Task: estimate the rVV10 result for Ge2SbAlTe5 (P3m1) (remark: doubtful: the gap is so narrow that the bands may be crossed or inverted).
Answer: theoretical E_g 0.02 eV

Q: What does r2SCAN meta-GGA give for CoPdNi2 (C2/m)?
A: The theoretical E_g is 0.00 eV.

Q: What does GGA-PBE give for the hafnium zirconium oxide HfZrO4 (I41/a, no. 88)?
A: The theoretical E_g is 4.33 eV.

Task: estimate the r2SCAN meta-GGA result for the zirconium silicide Zr3Si2 (P4/mbm, no. 127) (cell parameters taken from La3Si2).
Answer: theoretical E_g 0.00 eV

Q: What does GGA-PBEsol give for ZnSc2GeO6 (P-6m2)?
A: The theoretical E_g is 0.30 eV.

Q: What does vdW-DF-C09 give for the cesium mercury selenide Cs2HgSe (Fm-3m, no. 225) (cell parameters taken from Cs2HgTe)?
A: The theoretical E_g is 1.86 eV.

Task: estimate the HSE06@PBE result for the magnesium cadmium mercury sulfide MgCd2HgS4 (Cm, no. 8).
Answer: theoretical E_g 2.07 eV

Q: What does GW (G₀W₀@PBE) give for Al3P2As (I-4m2)?
A: The theoretical E_g is 2.17 eV.

Q: What does r2SCANh give for the lanthanum scandium lutetium oxide La2ScLuO6 (Pm, no. 6) (cell parameters taken from La2YLuO6)?
A: The theoretical E_g is 5.13 eV.

Q: What does GGA-PBE give for the strontium zirconium oxide SrZrO3 (R3m, no. 160)?
A: The theoretical E_g is 3.49 eV.

Q: What does HSE06@PBE give for rock-salt RbH (Fm-3m, no. 225) (under biaxial strain of -0.75% in the (001) plane)?
A: The theoretical E_g is 3.81 eV.
When unstrained RbH (Fm-3m) is measured, the optical gap is 4.91 eV (at an unstated temperature, by optical transmission).

Q: What does GGA-PBEsol give for famatinite-type Cu3AsSe4 (+0.75% uniaxial strain parallel to [001])?
A: The theoretical E_g is 0.00 eV.
As measured, unstrained Cu3AsSe4 (I-42m) has a band gap of 0.88 eV (298 K).

Task: estimate the TPSS result for IrCu (Cmmm).
Answer: theoretical E_g 0.00 eV

Task: estimate the r2SCAN meta-GGA result for the potassium iron selenide KFeSe2 (C2/c, no. 15) (remark: not the ground state).
Answer: theoretical E_g 0.00 eV

Task: estimate the GGA-PBEsol result for GeSi5N8 (I-4, no. 82) ((110) biaxial strain, ε_∥ = +2%, ε_⊥ = 0).
Answer: theoretical E_g 3.26 eV

Q: What does HSE06@PBE give for MoSTe (R3m, no. 160)?
A: The theoretical E_g is 0.75 eV.

Task: estimate the GGA-PBE result for V6Cu2CO (P4/mmm).
Answer: theoretical E_g 0.00 eV

Task: estimate the DFT-LDA result for TaK2SbO6 (Fm-3m, no. 225).
Answer: theoretical E_g 2.65 eV

Task: estimate the optB88-vdW result for the strontium lead zirconium oxide SrPbZr2O6 (I4mm, no. 107) (cell parameters taken from SrPbTi2O6).
Answer: theoretical E_g 3.24 eV

Q: What does vdW-DF give for rock-salt AgCl (Fm-3m, no. 225) (under biaxial strain of -3% in the (110) plane)?
A: The theoretical E_g is 1.27 eV.
When unstrained AgCl (Fm-3m) is measured, the band gap is 3.2 eV (298 K).

Task: estimate the GGA-PBE result for Pt8In2Se (P4/mmm).
Answer: theoretical E_g 0.00 eV

Q: What does HSEsol give for CuCr2O4 (Fd-3m)?
A: The theoretical E_g is 0.00 eV.

Task: estimate the GGA-PBE result for NiAsSe (Immm).
Answer: theoretical E_g 0.00 eV

Q: What does HSEsol give for the scandium aluminum nitride ScAlN2 (C2/m, no. 12) ([010], [100] shear strain component = +4.5%)?
A: The theoretical E_g is 1.81 eV.

Q: What does GGA-PBEsol give for the calcium hafnium arsenide CaHfAs2 (R-3m, no. 166) (under biaxial strain of +0.5% in the (0001) plane)?
A: The theoretical E_g is 0.00 eV.

Task: estimate the HSE06 hybrid DFT result for the lead strontium titanium oxide PbSrTi2O6 (Amm2, no. 38).
Answer: theoretical E_g 3.49 eV
In experiments on Pb0.5Sr0.5TiO3 (alloy), the optical gap is 3.55 eV (film).

Task: estimate the GGA-PBEsol result for the indium gallium aluminum antimonide InGa2AlSb4 (Pmm2, no. 25) (at 2 GPa).
Answer: theoretical E_g 0.37 eV

Q: What does r2SCAN meta-GGA give for the hafnium zirconium oxide HfZr3O8 (Amm2, no. 38)?
A: The theoretical E_g is 4.68 eV.

Q: What does r2SCAN meta-GGA give for a sheet of BiScSeTe2 (+1.2% uniaxial strain along a shortest lattice vector)?
A: The theoretical E_g is 0.91 eV.

Q: What does PBE+D3(BJ) give for the hafnium zirconium tin sulfide HfZrSn2S8 (Pm, no. 6) (under biaxial strain of -1% in the (001) plane)?
A: The theoretical E_g is 0.80 eV.

Q: What does GW (G₀W₀@LDA) give for Mo2SSe2Te (P3m1, no. 156) (under biaxial strain of +1.5% in the (0001) plane) (remark: doubtful)?
A: The theoretical E_g is 0.71 eV.

Q: What does PBE+D3(BJ) give for Ga2TeSe (R3m)?
A: The theoretical E_g is 0.28 eV.
Experiment gives GaTe0.5Se0.5 (alloy, monoclinic, C2/m) a band gap of 1.8 eV (nanostructure, photoluminescence).